## MnMo2O7 (P63/m)
r2SCAN+U results
average volume per atom: 19.6 Å^3/atom

## Co7Al (Fm-3m)
DFT-r2SCAN results
net magnetization: 1.46 μ_B/atom

## CsHTeO3 (P1)
r2SCANh results
average volume per atom: 20.3 Å^3/atom

## RbRaBr3 (Pnma)
DFT-r2SCAN results
ρ_calc: 4.52 g/cm³
energy relative to competing phases: 23 meV per atom
cohesive energy of the solid: 3.52 eV atom⁻¹

## AgPI2F6 (P2/m)
DFT-r2SCAN results
E_f: -1.96 eV atom⁻¹

## CoZrI5Br (C2/m)
r2SCAN+U results
net magnetization: 0.00 μ_B/atom

## La5Ni2Sn (Ima2)
DFT-PBEsol results
E_f: -0.39 eV atom⁻¹

## PbF4 (P62)
DFT-r2SCAN results
average volume per atom: 12.6 Å^3/atom
observed: PbF4 (I4/mmm): volume = 14.48 Å³/atom (diffraction)

## Cs2TlCeI6 (Fm-3m)
r2SCAN+U results
calculated bandgap energy: 2.06 eV

## PbB2O3F2 (Pba2)
r2SCAN+rVV10 results
net magnetization: 0.00 μ_B/atom

## K4Ta3NbO12 (Im-3m)
DFT-r2SCAN results
E_f: -2.89 eV atom⁻¹

## V2O3F (Imma)
HSE06+D3 results
calculated bandgap energy: 2.17 eV

## vacancy-ordered double perovskite Cs2HfI6
HSEsol results
net magnetization: 0.00 μ_B/atom

## BaIrPtGe2 (P4/nmm)
DFT-r2SCAN results
ρ_calc: 10.16 g/cm³
cohesive energy of the solid: 5.24 eV atom⁻¹
electronic density of states at the Fermi level N(EF): 0.36 per eV per atom

## BiCuI4 (Imma)
HSE06+D3 results
calculated bandgap energy: 1.87 eV

## Al2AsTe (R-3m)
DFT-r2SCAN results
ρ_calc: 3.81 g/cm³
energy relative to competing phases: 41 meV per atom
cohesive energy of the solid: 3.59 eV atom⁻¹